Al3As5Ga3Sb (P3m1) by PET-OMat-S (machine-learned potential) => enthalpy of formation -0.36 eV per atom
LaPt2Sn (P4/mmm) by DFT-PBEsol => volume 20.9 Å³/atom
zinc-blende GaSb by revPBE+D3(BJ) => volume 28.4 Å³/atom
WMo2 (P-3m1), +3% uniaxial strain along [0001], other dimensions held by EAM (force field) => lowest zone-centre optic mode frequency (negative when imaginary) 159.3 cm^-1
O6PbSr2Ti (P4/mmm) by DFT-PBEsol => G_Hill 81.52 GPa, VRH-averaged elastic modulus E 206.7 GPa, elastic modulus C11 283.9 GPa, elastic modulus C12 83.14 GPa, elastic modulus C13 79.60 GPa
Fe3Mn (R-3m), +1% equibiaxial strain in (11-20) by DFT-PBEsol => net spin moment 1.79 μ_B/atom
GaS (R-3m), -1.2% equibiaxial strain in (0001) by PBE+D3(BJ) => calculated band gap E_g 1.64 eV [experimental value: GaS (3-layer polytype, R-3m): band gap = 2.55 eV (film, room-temperature photoluminescence)]
Ge2Rh3Se2 (R-3m) by SevenNet-l3i5 (machine-learned potential) => incompressibility 76 GPa
CdLi2Si2Sn (R3m) by MACE-MPA-0 (machine-learned potential) => elastic modulus C44 20.14 GPa, Poisson's ratio (Voigt–Reuss–Hill average) 0.288, polycrystalline P-wave velocity 4.337 km s⁻¹, speed of sound (shear waves, polycrystal) 2.368 km s⁻¹, Debye temperature (elastic) 287.7 K
Al3La2LuO9 (Cmmm) by PET-MAD-S 1.6 (machine-learned potential) => volume 10.5 Å³/atom
AlGaP2 (P-4m2), +1.5% [001] uniaxial strain, lateral dimensions fixed by DFT-PBEsol => lowest zone-centre optic mode frequency (negative when imaginary) 119.1 cm^-1, mean high-frequency relative permittivity 9.522, polarization-averaged long-wavelength refractive index 3.086
TaCu (C2/m) by PBE+rVV10L => near-Fermi-level density of states (DOS, window half-width ≈ 0.2 eV) 0.737 states/eV per atom
Sr2RuO2S2 (Imm2), +0.5% uniaxial strain along [001] by DFT-PBE => calculated band gap E_g 0.00 eV
Ga2LaO6Y (P4/mmm), under an applied pressure of 6 GPa by DFT (LDA) => calculated smallest valence-to-conduction band gap at the same k-point 2.878 eV
B2 AuMn (Pm-3m), -1.5% equibiaxial strain in (111) by DFT-PBE => length of lattice vector a 3.183 Å, crystal density 12.97 g/cm3, avg. NN distance r_NN 2.742 Å, minimum first-shell coordination distance d_min of Mn 2.742 Å, longest Mn bond length in the first coordination shell 2.802 Å, ε_⊥ (normal to the (111) plane) 0.968 % [experimental value: unstrained AuMn (β, CsCl type, Pm-3m): a = 3.255 Å]
P (Cmce), +0.8% equibiaxial strain in (010) by PBE+D4 (remark: without LO-TO splitting) => highest Γ-point phonon frequency 457 cm^-1 [experimental value: unstrained P (orthorhombic A17 black phosphorus, Cmce): highest zone-centre phonon = 467 cm⁻¹ (Raman)]
HfTiS4 (P-3m1) by DFT (LDA) => volume 19.0 Å³/atom
Ge2O8PbSi (C2), uniaxial strain ∥ [100]: +0.5% by DFT-PBE => calculated band gap E_g 1.71 eV
trigonal Te (P3_121) by DFT (LDA) => incompressibility 41 GPa [experimental value: bulk modulus = 23.3 GPa (298 K)]
Cu3Au-type Ir3Ta by PW91 => incompressibility 324 GPa
MnTe2Zn (R3m), lattice parameters set to CoZnTe2 values by r2SCAN+rVV10 => near-Fermi-level density of states (DOS, window half-width ≈ 0.2 eV) 0.123 states/eV per atom, spin polarization P close to the Fermi level -27.79 %, maximum local spin moment 4.260 μB
GaIn2N4Sc (Cm), -1.5% equibiaxial strain in (001), other strain components zero by DFT (LDA) => strain-induced change in total energy 7.046 meV per atom, ⟨σ_∥⟩ (tension positive) -5.604 GPa
Cs2F6NiTl (Fm-3m) by DFT-PBE => volume 18.9 Å³/atom
w-BN (P63mc), +2% biaxial strain in the (10-10) plane by LAK (remark: without LO-TO splitting) => highest Γ-point phonon frequency 1121 cm^-1 [experimental value: unstrained BN (hexagonal, P63/mmc): highest zone-centre phonon = 1370 cm⁻¹ (Lorentz oscillator parameters from literature infrared data)]
Sr2HfFeO6 (Fm-3m), +0.8% biaxial strain in the (001) plane by DFT (r2SCAN) => crystal density 6.860 g/cm3, avg. NN distance r_NN 2.087 Å, minimum first-shell coordination distance d_min of Fe 1.875 Å, longest Fe bond length in the first coordination shell 1.910 Å, ε_⊥ (normal to the (001) plane) -0.138 %
CaCdS8Zn6 (P-42m) by rSCAN => directionally averaged hole effective mass (harmonic mean) 0.559 mₑ
Ge2O6Ti (C2), +0.75% equibiaxial strain in (001) by PBE0 => calculated band gap E_g 6.78 eV
AsB (P6_3/mmc) by r2SCAN+rVV10 (remark: doubtful: the gap is so narrow that the bands may be crossed or inverted) => calculated smallest valence-to-conduction band gap at the same k-point 0.201 eV [experimental value: AsB (F-43m): smallest direct gap = 4.12 eV (298 K, ellipsometry)]
MoSSe3W (P3m1), +1% equibiaxial strain in (0001) by GFN1-xTB (tight binding) => strain-induced change in total energy 2.173 meV per atom, ⟨σ_∥⟩ (tension positive) 1.805 GPa
MnO4V (Cmmm) by DFT-PBEsol => near-Fermi-level density of states (DOS, window half-width ≈ 0.2 eV) 0.482 states/eV per atom, spin polarization P close to the Fermi level -36.15 %, maximum local spin moment 2.357 μB
O8Sc2TaV (I-4), +3% equibiaxial strain in (001) by PBE0+D3(BJ)-ATM => calculated smallest valence-to-conduction band gap at the same k-point 4.757 eV
Al2As4In3Sb (Cm) by DFT-PBE (remark: doubtful: it includes the strain energy of another functional's geometry) => enthalpy of formation -0.27 eV per atom